Calculated properties

Q: What does r²SCAN+rVV10 give for neodymium oxybromide in P4/nmm?
A: The atomic volume is 20.4 Å³ per atom.
When it is measured, the volume is 20.49 Å³/atom (diffraction).